When Pd4Ag5 (C2/m) is calculated with PET-MAD-S 1.6 (machine-learned potential), the bulk modulus B is 117 GPa.

When Cs2SnCl4I2 (I4/mmm) is calculated with BEEF-vdW, the bulk modulus B is 10 GPa.

We ran MACE-MPA-0 (machine-learned potential) on CaLaNi2Pb2 (P-3m1, No. 164) and found that its bulk modulus B is 62 GPa.

We ran MACE-MPA-0 (machine-learned potential) on K4Ta3NbO12 (Im-3m) and found that its bulk modulus B is 171 GPa.

We ran r²SCAN on ScCuAlSn (Pmmm, No. 47) and found that its bulk modulus B is 92 GPa.

We ran PBEsol on TiV4Nb (F-43m, No. 216) and found that its bulk modulus B is 179 GPa.

We ran PET-OMat-S (machine-learned potential) on HgIn4P4S (R3m, No. 160) and found that its bulk modulus B is 56 GPa.

When Co4RuNiAl2 (Cmmm) is calculated with MACE-MPA-0 (machine-learned potential), the bulk modulus B is 167 GPa.

When BaCa2Pb (Cmcm, No. 63) is calculated with MACE-MPA-0 (machine-learned potential) (remark: doubtful: it relaxed to a cell whose proportions differ from the given one's by over 8%), the bulk modulus B is 23 GPa.

When Hf3PtS7Se (P3m1) is calculated with r2SCAN+D3(BJ), the bulk modulus B is 43 GPa.

We ran HSE06 on CaCrCl6 (R-3, No. 148) and found that its bulk modulus B is 19 GPa.

We ran PET-OMat-S (machine-learned potential) on YSc2GaN4 (Pmmm) and found that its bulk modulus B is 178 GPa.

When ordered Mg0.8Zn0.2Te (R-3m, No. 166) is calculated with PET-MAD-S 1.6 (machine-learned potential), the bulk modulus B is 47 GPa.

When HfZr2N3 (P21/m) is calculated with MACE-MPA-0 (machine-learned potential), the bulk modulus B is 257 GPa.

We ran PET-OMAD-S+D3(BJ) (machine-learned potential) on AsI2 (P-1, No. 2) and found that its bulk modulus B is 19 GPa.

When tiemannite (mercury(II) selenide) is calculated with PBEsol, the bulk modulus B is 52 GPa. Experiment gives it a bulk modulus of 51.66 GPa (ultrasonic elastic constants).

We ran SevenNet-0 (machine-learned potential) on RuIr6Ni (P4/mmm, No. 123) and found that its bulk modulus B is 327 GPa.

When TiNi7 (P-6m2, No. 187) is calculated with EAM (force field), the bulk modulus B is 153 GPa.

When HfZrAsP (P-6m2) is calculated with HSE06, the bulk modulus B is 143 GPa.

When Bi2Sb2STe5 (P2/m, No. 10) is calculated with PET-MAD-S 1.6+D3(BJ) (machine-learned potential), the bulk modulus B is 30 GPa.

When Pb2Sn2HgTe5 (P1, No. 1) is calculated with PET-OMAD-S (machine-learned potential), the bulk modulus B is 41 GPa.

We ran PBEsol on Hf4Ni3 (P6/mmm) and found that its bulk modulus B is 155 GPa.

We ran r²SCAN on AgIn4I5 (R-3m, No. 166) and found that its bulk modulus B is 19 GPa.

We ran PBEsol on Ni2Pd2Sn3 (Amm2, No. 38) (with the lattice vectors of Ni2Cu2Sn3) and found that its bulk modulus B is 151 GPa.